fergusonite LuNbO4 (C2/c, monoclinic), ε_[010] = -2%, uniaxial | HSE12s+SOC | calculated bandgap energy: 5.59 eV
Cd6 Mg1 Te7 (R3m, rhombohedral) | PBEsol | calculated bandgap energy: 0.78 eV
Bi1 Ga1 Pt2 Zr2 (I-42d, tetragonal), (110) in-plane biaxial strain of +1% | HSE06 | calculated bandgap energy: 1.18 eV
Mg1 Te1 (R-3m, rhombohedral) | HSE12s | calculated bandgap energy: 2.73 eV; vs experimental value: Mg1 Te1 (F-43m): band gap 3.6 eV
ordered Si0.5Ge0.125Sn0.375 (P3m1, trigonal), (0001) in-plane biaxial strain of +1.6% | PBEsol+D3(BJ) | calculated bandgap energy: 0.00 eV
As4 Ga4 In1 P1 (R3m, rhombohedral), P = 2 GPa | HSE06 | calculated bandgap energy: 1.10 eV
C2 Ca1 Co1 Ni1 (I-4m2, tetragonal) | PBEsol+SOC | calculated bandgap energy: 0.00 eV
H5 In1 Na2 (P4/mmm, tetragonal) | HSE06 | calculated bandgap energy: 1.49 eV
Hf1 Te6 V1 Zr1 (Cm, monoclinic), FM | HSEsol | calculated bandgap energy: 0.00 eV
Nb1 Y5 Zn6 (Immm, orthorhombic) | HSE06 | calculated bandgap energy: 0.00 eV
Li1 Lu1 Rh1 Sb1 (F-43m, cubic) | HSE06 | calculated bandgap energy: 0.91 eV
C2 Cu1 N3 (Pnma, orthorhombic), (001) in-plane biaxial strain of +2% | DD-RSH-CAM | calculated bandgap energy: 5.66 eV
Al1 In3 N6 Sc2 (P3m1, trigonal), +3.6% biaxial strain in (0001), no Poisson relaxation | HSE06 | calculated bandgap energy: 2.14 eV
chalcopyrite CdGeP2, (110) in-plane biaxial strain of +1.6% | DD-r2SCANH | calculated bandgap energy: 1.48 eV; vs experimental value: unstrained CdGeP2 (I-42d): band gap 1.8 eV
As3 B1 In4 Sb2 (R3m, rhombohedral), (11-20) in-plane biaxial strain of +0.5% | BEEF-vdW | calculated bandgap energy: 0.00 eV
MgIn2SiN4 (I-42m), +1.6% biaxial strain in the (001) plane | LDA | calculated bandgap energy: 1.35 eV
Ba1 Ir1 Pt1 Si2 (I-4m2, tetragonal), using the BaPtIrGe2 cell parameters | r2SCAN | calculated bandgap energy: 0.00 eV
C14H14N4O4 (P-1, triclinic), P = 4 GPa | RS-DDH | calculated bandgap energy: 4.02 eV
SiSe (Fm-3m) | BEEF-vdW | calculated bandgap energy: 0.00 eV
VOBr3 (Aem2) | HSE06+D3 | calculated bandgap energy: 3.36 eV
B3 Ga5 N7 Sb1 (P3m1, trigonal) | LDA | calculated bandgap energy: 0.00 eV
C2 Cr3 Ga1 (P6_3/mmc, hexagonal), +1% strain along the [11-20] axis, no transverse cell relaxation | HSE06 | calculated bandgap energy: 0.00 eV
Bi1 In1 Sn1 Te4, 2D sheet | HSE06 | calculated bandgap energy: 0.60 eV
Au3 Cu2 (R-3m, rhombohedral), using the Pt3Cu2 cell parameters | HSE06 | calculated bandgap energy: 0.00 eV
Cd1 Ge1 Mg1 (F-43m, cubic), ε_[111] = +0.75%, uniaxial | HSE06 | calculated bandgap energy: 0.00 eV
Al1 C1 Ti2 (R3m, rhombohedral) | HSE06 | calculated bandgap energy: 0.00 eV; vs experimental value: Al1 C1 Ti2 (MAX phase): band gap 0 eV (metallic, no gap)
Cd6 S5 Te1 (R3, rhombohedral), +1% strain along the [1-100] axis, no transverse cell relaxation | HSE06 | calculated bandgap energy: 1.86 eV
Zn2GeSnAs4 (I-42m) | HSE06 | calculated bandgap energy: 0.42 eV
Ba2CdB2O6 (R-3m) | SOGGA | calculated bandgap energy: 3.15 eV
NbMn2O6 (C2/m) | PBEsol+DMFT | calculated bandgap energy: 0.00 eV
C4H12Ag2N4O8Pt (P2_1/c, monoclinic) | HSE06+D3 | calculated bandgap energy: 3.09 eV
Ca2 I6 Mn1 (P-31m, trigonal) | r2SCAN+rVV10 | calculated bandgap energy: 2.83 eV